Calculated properties

Compound & Space group & Case & Theory & Remark & Result & experiment \\
\hline
Co2NiPtB4 & Cm & - & LAK & - & computed band gap 0.00 eV & - \\
C40 tantalum digermanide & P6422 & (0001) surface plane, film 11.2 angstroms in thickness & MVS & - & work function 4.52 eV & - \\
Sc13Cu11B2O26 & P1 & dopants close together & r2SCAN+rVV10 & doubtful: the cells may differ in a second way, such as a distortion that only some of them made, so their differences needn't come from the stated change & interaction energy of the pair (negative for attraction) -4.357 eV & - \\
Ti4Mo2CoNi & I4/mmm & - & MS-PBEl & - & formation energy -0.25 eV per atom & - \\
TaSn2S4Se2 & P1 & neutral Se vacancy (next to 1 Sn and 2 Ta), 36-atom cell, from the pure elements & r2SCAN & doubtful: it includes the strain energy of another functional's geometry & formation energy 1.65 eV & - \\
calcium metavanadate & C2/m & - & DD-RSH-CAM & - & computed widest gap near the Fermi level 6.386 eV; computed gap between filled and empty levels 6.386 eV & - \\
AuAg2 & I4/mmm & - & r2SCAN & - & lattice constant a 2.883 Å; lattice constant c 12.50 Å & - \\
YPdAs & Pnma & (100) surface plane, film 3.5 angstroms in thickness & r2SCAN+D3(BJ)-ATM & - & electron affinity 2.29 eV & - \\
CsBiN & C2/m & (010) surface plane, film 8.1 angstroms in thickness & PBEsol & - & computed band gap 0.00 eV & - \\
FeIn3 & P42/mnm & - & rSCAN & - & onset of strong absorption (10 per μm) 0.731 eV; reflectance at 589 nm 51.60 %; refractive index at 589 nm 5.313; extinction coefficient at 589 nm 2.015; refractive index at 193 nm 0.610; extinction coefficient at 193 nm 2.356 & - \\
HfMoSn2Se8 & C2/m & - & r2SCAN+rVV10 & - & formation energy -0.67 eV per atom & - \\
Ni5As & C2/m & - & r2SCAN & - & density of states within about 0.4 eV of the Fermi level 1.231 states/eV per atom & - \\
digallium pentatelluride & I4/m & (101) surface plane, film 5.1 angstroms in thickness & N12-SX & - & computed band gap 1.55 eV & Ga2Te5 (I4/m): smallest direct gap 1.36 eV (film, optical absorption corrected for scattering) \\
Hg2Zn3SeS2Te2 & Cm & - & PET-OMat-S (machine-learned potential) & - & formation energy -0.41 eV per atom & - \\
Pb2TiNbO6 & P4/mmm & substitutional bismuth on the lead site, 1 out of 8 & PBEsol & - & density of states within about 0.4 eV of the Fermi level 0.324 states/eV per atom & - \\
Sr2MgAg & P4/mmm & (110) surface plane, film 8.3 angstroms in thickness & r2SCAN & - & work function 2.57 eV & - \\
Ca2Ir3PdGe4 & P-4m2 & neutral palladium-on-calcium antisite defect, calculated in a cell of 30 atoms & r2SCAN & - & density of states within about 0.4 eV of the Fermi level 0.422 states/eV per atom & - \\
Ba2CuTeO6 & I4/mmm & substitutional selenium on the tellurium site, 1 out of 4 & r2SCAN+D3(BJ) & - & net spin moment of the cell 4 μB; largest spin moment on one atom 0.700 μB & - \\
La3FeAu & C2/m & - & PBEsol+DMFT & - & largest lasting moment of a d shell in the paramagnet 1.301 μB; largest instantaneous moment of a d shell 2.167 μB; mass enhancement of the quasiparticles 1.869 & - \\
TaNb2CrN2 & P4/nmm & - & MACE-MPA-0 (machine-learned potential) & - & formation energy -0.74 eV per atom & - \\
TiFeP & P-62m & (10-10) surface plane, film 20.4 angstroms in thickness & r2SCAN & doubtful & work function 3.79 eV & - \\
NaCN4H3O & Pmma & two-dimensional crystal, layer count 2 & MS1 & - & ionization energy 6.76 eV & - \\
Sc3InN4 & Pmmn & (001) surface, 12.7 Å film & TASK & - & electron affinity 3.84 eV & - \\
La2PbI2 & P-3m1 & two-dimensional crystal, layer count 3 & rVV10 & doubtful: the gap is so narrow that the bands may be inverted & electron effective mass 0.23 electron masses & - \\